DFT results

## ordered Ti3RuZn1.5Cd0.5 (space group I4mm, no. 107)
r2SCAN-L results
DOS near EF (about ±0.4 eV): 0.680 states/eV per atom

## CaAgTeI (space group R-3m, no. 166)
DSH results
calculated Eg^dir: 3.603 eV

## LiVPd2 (space group P4/mmm, no. 123)
HISS results
mean atomic volume: 13.6 A^3/atom

## ordered Cd0.6Zn0.4S0.2Se0.8 (space group R3m, no. 160)
Stillinger-Weber (force field) results
C44: 26.53 GPa
ν_VRH: 0.276
vL (polycrystal): 4.361 km s⁻¹
vt (polycrystal): 2.427 km s⁻¹
θD from the mean sound velocity: 275.1 K

## NaInZrF6 (space group P312, no. 149)
DFT-PBEsol results
static k value: 12.8

## cristobalite-type AlPO4 (space group I-4, no. 82), +1.5% uniaxial strain along [100]
PET-MAD-S 1.6 (machine-learned potential) results
mean atomic volume: 15.7 A^3/atom
expt.: unstrained AlPO4 (P3121): volume = 12.86 Å³/atom (diffraction)

## Sc3YAl2N6 (space group P-3m1, no. 164)
vdW-DF2 results
conduction-band effective mass: 0.38 m_0

## ordered In0.75Ga0.25P0.5Sb0.5 (space group Pmm2, no. 25)
vdW-DF-C09 results
lowest zone-center optical phonon frequency (negative if imaginary): 26.50 1/cm